Computed values

* ordered Ta₀.₂₅Nb₀.₇₅ (Cmcm): PBEsol frequency of the lowest Γ-point optical mode (negative values denote imaginary frequencies) 98.55 cm^-1, electron-phonon coupling parameter 1.181, mean free path le of conduction electrons at 300 K 2.663 nm
* Mg2V3O8 (P63mc), on the lattice of Mg2Mo3O8: HSE06 net spin moment 0.23 μ_B/atom
* ZrNi5 (Cmmm), on the lattice of TiNi5: HSE06 D(E) averaged from about 0.2 eV below to about 0.2 eV above EF 0.355 states/eV per atom
* Cu₄HfLi (F4̄3m): LAK theoretical band gap 0.00 eV
* BiGaSeTe₂ (R3̄m): rVV10 frequency of the lowest Γ-point optical mode (negative values denote imaginary frequencies) -44.78 cm^-1
* AsBiCaO₆Sr (R3): PET-MAD-S 1.6 (machine-learned potential) Voigt–Reuss–Hill shear modulus 55.38 GPa, polycrystalline Young's modulus (Hill) 146.1 GPa, single-crystal elastic constant C11 240.4 GPa, single-crystal elastic constant C12 109.3 GPa, single-crystal elastic constant C13 80.53 GPa, single-crystal elastic constant C33 202.7 GPa
* GePtTi (Pnma), on the lattice of TiNiGe: HSE06 theoretical band gap 0.00 eV
* As₂MoTa (Imm2), +1% biaxial strain in the (100) plane: SCAN+rVV10 volume per atom 16.6 A^3/atom
* GeHgIn₂Sr (I4mm), -1.6% biaxial strain in the (110) plane: PBEsol D(E) averaged from about 0.2 eV below to about 0.2 eV above EF 0.305 states/eV per atom, strain energy 2.213 meV per atom, average in-plane stress (tensile positive) -0.980 GPa
* LaCo2SnSi (I4mm): PET-OMat-S (machine-learned potential) bulk elastic modulus 96 GPa
* Si3C (P3m1), at 15 GPa: GFN1-xTB (tight binding) D(E) averaged from about 0.2 eV below to about 0.2 eV above EF 0.184 states/eV per atom, average electron speed at the Fermi level 2.878 10⁵ m/s
* S₂Te₂WZr (P3m1): optB88-vdW D(E) averaged from about 0.2 eV below to about 0.2 eV above EF 0.428 states/eV per atom
* gamma′-Ni3Al (Pm-3m), +3.6% biaxial strain in the (110) plane: r2SCAN D(E) averaged from about 0.2 eV below to about 0.2 eV above EF 0.592 states/eV per atom, average electron speed at the Fermi level 2.983 10⁵ m/s, spin polarisation in the vicinity of the Fermi level -61.88 %, maximum site-projected spin moment 0.372 μB, strain energy 34.48 meV per atom, average in-plane stress (tensile positive) 13.14 GPa; vs measured: unstrained Ni3Al (cubic Cu3Au type (L1_2), Pm-3m): ordered moment 0.075 μB (for Ni, magnetisation)
* CuNiTe (F4̄3m): PBEsol formation energy per atom -0.09 eV per atom
* Ac₂H₄S₂Sr (I4/mmm): HSE06 theoretical smallest direct gap 2.833 eV
* Ni₅Ta (P6̄2m), -1.5% uniaxial strain along [0001]: PBEsol (remark: without LO-TO splitting) ω_max(Γ) 314 cm^-1
* Li2BaSnO4 (I-42m): r2SCAN effective mass of electrons 0.47 m₀
* GaInSSe₂ (R3m): OFR2 directionally averaged hole effective mass (harmonic mean) 0.557 m₀
* NNi₂Si₂Sr (I4/mmm), +3% uniaxial strain along [100], other dimensions held: PBEsol D(E) averaged from about 0.2 eV below to about 0.2 eV above EF 0.340 states/eV per atom, strain energy 6.721 meV per atom, uniaxial stress (tension positive) 4.980 GPa
* Al₅AsInSb₅ (P3m1), at 3 GPa: B1WC theoretical smallest direct gap 1.500 eV
* ordered In₀.₅Ga₀.₅As₀.₇₅Sb₀.₂₅ (P3m1): LDA bulk elastic modulus 59 GPa
* ordered GaTe₀.₅Se₀.₅ (P6̄m2), +2.4% uniaxial strain along [11-20]: rVV10 (remark: without LO-TO splitting) ω_max(Γ) 272 cm^-1
* CsLiTe (Pnma): PBEsol Voigt–Reuss–Hill shear modulus 7.06 GPa, polycrystalline Young's modulus (Hill) 17.89 GPa, polycrystalline Poisson's ratio ν (Hill average) 0.268, isotropic aggregate VP 2.391 km s⁻¹, polycrystalline transverse sound velocity 1.346 km s⁻¹
* MoPt₂ (Fd3̄m): PBEsol (remark: doubtful) D(E) averaged from about 0.2 eV below to about 0.2 eV above EF 0.596 states/eV per atom
* NaSSe₂Tl (Cm): PET-OMAD-S (machine-learned potential) (remark: doubtful: it relaxed to a cell whose proportions differ from the given one's by over 8%) formation energy per atom -0.39 eV per atom
* indium nitride (F4̄3m): MS0 volume per atom 15.7 A^3/atom; vs measured: InN (P63mc): volume 15.39 Å³/atom (diffraction)
* AlBaNbO₆Sr (F4̄3m): WC (remark: doubtful: it includes the strain energy of another functional's geometry) mixing energy relative to Sr₂AlNbO₆ and Ba₂AlNbO₆ in the Fm3̄m structure 7.05 meV per atom
* CoB (P63/mmc): MS2 D(E) averaged from about 0.2 eV below to about 0.2 eV above EF 0.199 states/eV per atom, average electron speed at the Fermi level 4.523 10⁵ m/s
* ZrNbAl (P63/mmc): HSE06 theoretical band gap 0.00 eV
* tin selenide (I4/mmm), at 2 GPa: LDA frequency of the lowest Γ-point optical mode (negative values denote imaginary frequencies) 43.12 cm^-1
* NiSi₂Ti (P4/nmm): PET-OMat-S (machine-learned potential) Voigt–Reuss–Hill shear modulus 93.55 GPa, polycrystalline Young's modulus (Hill) 228.4 GPa, single-crystal elastic constant C11 241.4 GPa, single-crystal elastic constant C12 116.1 GPa, single-crystal elastic constant C13 79.17 GPa, single-crystal elastic constant C33 205.5 GPa
* ordered Mg₀.₄Zn₀.₆Se₀.₆Te₀.₂S₀.₂ (Cm): HSE06 formation energy per atom -1.01 eV per atom